Computed values

* magnesium silicon arsenide in No. 166, +3% equibiaxial strain in (0001), other strain components zero: PBEsol density of states within about 0.2 eV of the Fermi level 0.482 states/eV per atom, mean Fermi velocity 5.850 10⁵ m/s, energy relative to the unstrained cell 18.91 meV/atom, mean in-plane stress, positive in tension 5.021 GPa
* Be$_2$CsBO$_3$F$_2$ in No. 155: HSE06@PBE calculated band gap 7.65 eV [measured: optical gap = 8.23 eV (UV absorption edge)]
* In3GaSe3S in P3m1: LDA hole mass (harmonic mean over directions) 0.116 m_e, shear modulus (Hill average) 17.54 GPa, Young's modulus (Hill average) 44.32 GPa, elastic constant C11 80.49 GPa, elastic constant C12 27.20 GPa
* Zn2SeTe in P3m1: PBE lattice constant a 4.212 Å, lattice constant c 6.915 Å, density 5.273 g/cm³, mean distance to the nearest neighbour 2.536 Å